Calculated properties

Experimentally, Sn2S3 (Pnma) has a = 8.864, b = 3.747, c = 14.02 Å (diffraction, on the paper's own axes). rev-vdW-DF2 predicts that ottemannite Sn$_2$S$_3$ has a lattice parameter a of 8.886 Å, a unit-cell edge length b of 3.801 Å and a c-axis lattice parameter of 14.008 Å.
In the lab, PbCl2 (Pnma) shows a = 7.605 Å (compiled crystal data, on the paper's own axes). PBEsol gives cotunnite (PbCl$_2$) in Pnma, #62 a lattice parameter a of 7.548 Å, a unit-cell edge length b of 4.488 Å and a c-axis lattice parameter of 9.080 Å.